PbSiC₂ (space group P3m1), neutral lead vacancy defect (site 1 of 2), 32-atom cell; PBEsol; calculated largest gap near E_F 0.212 eV; calculated E_gap (HOMO-LUMO) 0.000 eV
AuBr (space group Fddd), sulfur incorporated on the bromine sublattice, under +2% of biaxial strain in the (110) plane, 6.25% S; HSE06+D3(BJ); calculated largest gap near E_F 1.677 eV; calculated E_gap (HOMO-LUMO) 1.407 eV; total spin moment per cell 1 μ_B; maximum atom-resolved spin moment 0.448 μ_B
ordered Sn₀.₀₆₂₅Ge₀.₀₆₂₅Si₀.₈₇₅ (space group P-4m2), neutral silicon on the tin site, 64-atom cell; optB88-vdW; calculated largest gap near E_F 0.465 eV; calculated E_gap (HOMO-LUMO) 0.465 eV
K2PdCl4 (space group P4/mmm), neutral Cl vacancy, under +0.75% of biaxial strain in the (001) plane, 28-atom cell; LDA; calculated largest gap near E_F 1.514 eV; calculated E_gap (HOMO-LUMO) 0.305 eV; vs experimental value: undoped K2PdCl4 (P4/mmm): optical gap = 1.83 eV (single crystal, 8 K, optical absorption)
SiO₂ (space group P1), phosphorus incorporated on the oxygen sublattice (site 1 of 8), 1 in 16; PBE; calculated largest gap near E_F 2.792 eV; calculated E_gap (HOMO-LUMO) 1.490 eV; vs experimental value: undoped SiO2 (amorphous, fused silica): band gap = 8.7 eV
willemite-II Si₃N₄ (space group I-43d), neutral silicon on the nitrogen site, 28-atom cell; PBE; calculated largest gap near E_F 1.823 eV; calculated E_gap (HOMO-LUMO) 0.410 eV; vs experimental value: undoped Si3N4 (amorphous): band gap = 5.0 eV (approximate value)
TlInTe5 (space group I-4); HSEsol; calculated largest gap near E_F 0.752 eV; calculated E_gap (HOMO-LUMO) 0.752 eV
ordered In₀.₂₅Ga₀.₅Al₀.₂₅As (space group Pm); rSCAN; calculated largest gap near E_F 0.642 eV; calculated E_gap (HOMO-LUMO) 0.642 eV
Zn₆S₅Se (space group P3m1); PBE; calculated largest gap near E_F 1.708 eV; calculated E_gap (HOMO-LUMO) 1.708 eV
ScInAlN₃ (space group P3m1), under -1.5% of biaxial strain in the (0001) plane; HSE03; calculated largest gap near E_F 2.554 eV; calculated E_gap (HOMO-LUMO) 2.554 eV
Zn6SSe4Te (space group P3m1), neutral F interstitial, 36-atom cell; PBEsol (remark: doubtful: the moment doesn't fit the electron count, so bands are partly filled on this k-mesh); calculated largest gap near E_F 0.475 eV; calculated E_gap (HOMO-LUMO) 0.000 eV
ordered Hf₀.₇₅Zr₀.₂₅O₂ (space group I-42m), silicon incorporated on the hafnium sublattice (site 1 of 2), 1 in 6; HSE06@PBE; calculated largest gap near E_F 6.107 eV; calculated E_gap (HOMO-LUMO) 6.107 eV
ordered Ga₀.₂₅Al₀.₇₅P₀.₇₅As₀.₂₅ (space group Pmm2); r2SCAN; calculated largest gap near E_F 1.763 eV; calculated E_gap (HOMO-LUMO) 1.763 eV
ordered AlSe₀.₂₅S₀.₇₅ (space group P3m1); HSE06; calculated largest gap near E_F 2.030 eV; calculated E_gap (HOMO-LUMO) 2.030 eV
ordered AlSe₀.₇₅S₀.₂₅ (space group Cm), neutral interstitial sulfur, 32-atom cell; rev-vdW-DF2; calculated largest gap near E_F 1.284 eV; calculated E_gap (HOMO-LUMO) 1.284 eV
MgCd₃Zn₂O₆ (space group P3m1), neutral interstitial oxygen, 36-atom cell; PBE; calculated largest gap near E_F 0.294 eV; calculated E_gap (HOMO-LUMO) 0.294 eV
YLuTa2O8 (space group P2), Ti substituting for Ta (site 2 of 2), 1 in 4; r2SCAN; calculated largest gap near E_F 3.968 eV; calculated E_gap (HOMO-LUMO) 0.000 eV
SnGeSiN₄ (space group Pm); PBEsol+D3(BJ); calculated largest gap near E_F 1.474 eV; calculated E_gap (HOMO-LUMO) 1.474 eV
ordered Ga₀.₇₅Al₀.₂₅N (space group P3m1), phosphorus incorporated on the nitrogen sublattice (site 1 of 4), 1 in 16; HSE06@PBE; calculated largest gap near E_F 2.343 eV; calculated E_gap (HOMO-LUMO) 2.343 eV; vs experimental value: Ga0.75Al0.25N (alloy): optical gap = 4.2 eV (film, nanostructure, 10 K, approximate absorption edge, waveguide layer in GaN quantum dot heterostructure, photoluminescence excitation)
ordered Ga₀.₅Al₁.₅O₃ (space group R3), neutral oxygen vacancy defect (site 1 of 2), 40-atom cell; HSE06@PBE; calculated largest gap near E_F 4.660 eV; calculated E_gap (HOMO-LUMO) 4.660 eV; vs experimental value: Ga0.5Al1.5O3 (alloy, R-3c): band gap = 7.88 eV (film, XPS energy-loss onset)
ordered Sn₀.₂Si₀.₈C (space group I-4m2); PBE; calculated largest gap near E_F 1.146 eV; calculated E_gap (HOMO-LUMO) 1.146 eV
HgAl2S4 (space group Fd-3m), Co substituting for Al, 6.25% Co; PBE; calculated largest gap near E_F 1.335 eV; calculated E_gap (HOMO-LUMO) 1.335 eV
ordered Mg₀.₅Cd₀.₅In₂O₄ (space group F-43m), hydrogen incorporated on the oxygen sublattice (next to 1 Cd and 3 In), 6.25% H; WC; calculated largest gap near E_F 1.929 eV; calculated E_gap (HOMO-LUMO) 0.000 eV
YIn₂GaN₄ (space group Cm), neutral gallium on the yttrium site, 32-atom cell; HSEsol; calculated largest gap near E_F 1.376 eV; calculated E_gap (HOMO-LUMO) 1.376 eV